Simulation summary

Formula; Space group; Functional; V/N [Å³/atom]; observed
cubic tungsten (W); Im-3m; AM05; 15.7; volume = 15.85 Å³/atom (diffraction)
orthorhombic intermetallic AgCuCd; Imma; PET-OMAD-S (machine-learned potential); 16.3; -
monoclinic intermetallic Ag3Al4; C2/m; MACE-MPA-0 (machine-learned potential); 16.7; -
orthorhombic ordered In0.5Ga0.5P0.75As0.25; Cmm2; GFN1-xTB (tight binding); 24.2; -